compound; space group; observed; theory; volume [Å³ per atom]
LiYSiSe₄; Pnma; -; r²SCAN+rVV10; 25.0
Cs3Pb2F9; R3m; -; r²SCAN+rVV10; 20.3
Ca(BH₄)₂; I4/m; -; r2SCAN; 9.4
Cs₁₀Cu₂Te₂Se₅; P3̄m1; -; PBE; 52.7
Cs₄Co₂Fe₂O₉; P3̄; -; r²SCAN+rVV10; 20.6
TaNbS₄; P6̄m2; -; r²SCAN+rVV10; 19.5
α-ZrNBr; -; volume = 21.37 Å³/atom (diffraction); PBE; 24.6
Li4WO5; P-1; -; PBE; 9.2
claudetite II (As2O3); P21/c; volume = 15.74 Å³/atom (diffraction); r²SCAN+D4; 16.3
CoSeS; Pmn21; -; r2SCAN; 15.9
PbFCl-type YOCl; -; volume = 16.75 Å³/atom (diffraction); r²SCAN+rVV10; 16.7
ErS2; Pnma; -; r2SCAN; 20.5
ZrBr; C2/m; ZrBr (R-3m): volume = 24.86 Å³/atom (diffraction); PBE; 26.1
TbSb; Fm3̄m; volume = 29.52 Å³/atom (diffraction); PBE; 30.1
Li₂FeO₃; Fddd; -; r²SCAN+U; 8.6
Rb₂Mn₂O₃(SeO₄)₂; R3; -; r²SCAN+U; 16.3
KRh₂P₂; I4/mmm; volume = 19.59 Å³/atom (diffraction); LDA; 18.7
GeO2; P2/m; GeO2 (P42/mnm): volume = 9.21 Å³/atom (diffraction); r²SCAN+rVV10; 10.5
ScAlO₃; R3̄c; ScAlO3 (Pnma): volume = 9.30 Å³/atom (283 K, diffraction); PBE; 9.7
post-perovskite CaRhO₃; -; -; r²SCANh; 11.0
Th₆GeSi₂; I4/mcm; -; r2SCAN; 27.5
KSrNbO₄; P1̄; -; r2SCAN; 17.5
KOH·H₂O; P2₁; -; HSE06+D3; 10.2
LiMnF₃; R3m; -; r²SCAN+U; 11.5